Calculated properties

## rock-salt potassium bromide, +3% uniaxial strain along [111], other dimensions held
PBEsol+D3(BJ) results
mean electronic relative permittivity: 2.577
long-wavelength refractive index (mean over directions): 1.605
birefringence (extraordinary less ordinary index): 0.003
lab value: unstrained KBr (Fm-3m): refractive index 1.52 (at 10000 nm); unstrained KBr (NaCl type, Fm-3m): electronic permittivity 2.3 (infrared reflectivity oscillator fit)

## TlSe-type thallium indium disulfide
PBEsol results
remark: doubtful
mean electronic relative permittivity: 8.383
long-wavelength refractive index (mean over directions): 2.895
lab value: TlInS2 (C2/c): electronic permittivity 6.55 (in the basal plane, 300 K, Wemple-DiDomenico fit to the visible and near-infrared index), refractive index 2.58 (at 1100 nm, in the basal plane, 300 K, reflection and transmission)

## calcium aluminum sulfide Ca2Al2S5 (P-3m1, #164)
HLE16 results
mean electronic relative permittivity: 3.992
long-wavelength refractive index (mean over directions): 1.998
birefringence (extraordinary less ordinary index): -0.074

## NaMgSb (P4/nmm), +2% uniaxial strain along [110]
PBEsol results
remark: doubtful
mean electronic relative permittivity: 9.449
long-wavelength refractive index (mean over directions): 3.074

## InGa3Al2N6 (C222)
SG4 results
mean electronic relative permittivity: 5.840
long-wavelength refractive index (mean over directions): 2.417

## Ca-Ti-Ir-Ga compound CaTiIrGa (F-43m, #216)
HLE16 results
remark: doubtful
mean electronic relative permittivity: 34.80
long-wavelength refractive index (mean over directions): 5.899

## potassium thallium indium chloride KTlIn2Cl4 (P2/m, #10)
PBEsol results
mean electronic relative permittivity: 4.413
long-wavelength refractive index (mean over directions): 2.101

## Li6UO6 (R-3)
PBEsol results
mean electronic relative permittivity: 3.211
long-wavelength refractive index (mean over directions): 1.792
birefringence (extraordinary less ordinary index): -0.067
lowest optical phonon at the zone centre (negative if imaginary): 29.44 cm⁻¹

## cubic BZO (Pm-3m, #221)
LDA results
mean electronic relative permittivity: 4.922
long-wavelength refractive index (mean over directions): 2.219
birefringence (extraordinary less ordinary index): 0.000
lab value: electronic permittivity 4

## Na-Li-Ac-Bi compound NaLi2AcBi2 (P-3m1, #164)
PBEsol results
remark: doubtful
mean electronic relative permittivity: 16.27
long-wavelength refractive index (mean over directions): 4.033

## rock-salt lithium chloride
LDA results
mean electronic relative permittivity: 3.188
long-wavelength refractive index (mean over directions): 1.785
birefringence (extraordinary less ordinary index): 0.000
lab value: electronic permittivity 2.7 (NaCl type, infrared reflectivity oscillator fit), refractive index 1.662 (NaCl type, at 589 nm, 291 K)

## ordered Zn0.2Cd0.8Se (I-4, #82)
PBEsol results
remark: doubtful
mean electronic relative permittivity: 8.657
long-wavelength refractive index (mean over directions): 2.942

## double perovskite Ba2MgUO6, +1% biaxial strain in the (111) plane
PBEsol+D4 results
mean electronic relative permittivity: 4.387
long-wavelength refractive index (mean over directions): 2.094
birefringence (extraordinary less ordinary index): -0.004

## ordered Mg5N2Se0.5S1.5 (P1, #1)
PBEsol results
remark: doubtful
mean electronic relative permittivity: 5.913
long-wavelength refractive index (mean over directions): 2.432

## ordered Mg0.25Zn0.75O (Pm, #6)
PBEsol results
remark: doubtful
mean electronic relative permittivity: 4.412
long-wavelength refractive index (mean over directions): 2.100

## InBN2 (R3m)
PBEsol results
remark: doubtful
mean electronic relative permittivity: 7.998
long-wavelength refractive index (mean over directions): 2.828

## NaH6PO6 (P212121, #19), at 2.5 GPa
r2SCAN+D3(BJ)-ATM results
mean electronic relative permittivity: 2.253
long-wavelength refractive index (mean over directions): 1.501
lab value: NaH6PO6 (orthorhombic, P212121) at ambient pressure: refractive index 1.4629 (single listed value)

## higher manganese silicide Mn4Si7, +0.8% uniaxial strain along [001]
PBEsol results
remark: doubtful
mean electronic relative permittivity: 26.56
long-wavelength refractive index (mean over directions): 5.154

## aluminum scandium oxide Al3ScO6 (R-3, #148)
PBEsol results
mean electronic relative permittivity: 3.804
long-wavelength refractive index (mean over directions): 1.950
birefringence (extraordinary less ordinary index): -0.024

## Sr4Sb2Se (I4/mmm, #139)
PBEsol results
remark: doubtful
mean electronic relative permittivity: 10.39
long-wavelength refractive index (mean over directions): 3.224

## half-Heusler titanium nickel tin
PBEsol results
remark: doubtful
mean electronic relative permittivity: 23.57
long-wavelength refractive index (mean over directions): 4.855

## TaNbN2 (Imm2), -2% biaxial strain in the (001) plane
PBEsol results
remark: doubtful
mean electronic relative permittivity: 21.80
long-wavelength refractive index (mean over directions): 4.669

## cesium magnesium cadmium antimonide CsMg3CdSb3 (Pmm2, #25)
PBEsol results
remark: doubtful
mean electronic relative permittivity: 10.50
long-wavelength refractive index (mean over directions): 3.240

## NaO2I (C2/c, #15)
PBEsol results
remark: doubtful
mean electronic relative permittivity: 5.401
long-wavelength refractive index (mean over directions): 2.324

## barium strontium rhodium hydride BaSrRhH5 (Imm2, #44)
EV93 results
remark: doubtful
mean electronic relative permittivity: 6.863
long-wavelength refractive index (mean over directions): 2.620

## potassium tin phosphide KSnP (P63mc, #186)
PBEsol results
remark: doubtful
mean electronic relative permittivity: 9.308
long-wavelength refractive index (mean over directions): 3.051

## Ga2AlPAs2 (Imm2), -2% biaxial strain in the (010) plane
PBEsol results
remark: doubtful
mean electronic relative permittivity: 11.23
long-wavelength refractive index (mean over directions): 3.352

## LiAlSnSe4 (I-4)
EV93 results
mean electronic relative permittivity: 5.441
onset of strong absorption (10 per μm): 2.583 eV
reflectance at 589 nm: 22.22 %
refractive index at 589 nm: 2.784
extinction coefficient at 589 nm: 0.001
refractive index at 193 nm: 2.020

## ordered Ga0.5In0.5P (P3m1, #156)
PBEsol results
remark: doubtful
mean electronic relative permittivity: 10.93
long-wavelength refractive index (mean over directions): 3.305

## Mg3Al2S6 (R3)
AK13 results
mean electronic relative permittivity: 3.421
long-wavelength refractive index (mean over directions): 1.850
birefringence (extraordinary less ordinary index): 0.005

## MgPbSSe (P-6m2), -0.8% biaxial strain in the (0001) plane
PBEsol results
remark: doubtful
mean electronic relative permittivity: 10.61
long-wavelength refractive index (mean over directions): 3.257

## Na4SO5 (I4)
EV93 results
mean electronic relative permittivity: 2.526
long-wavelength refractive index (mean over directions): 1.589
birefringence (extraordinary less ordinary index): -0.097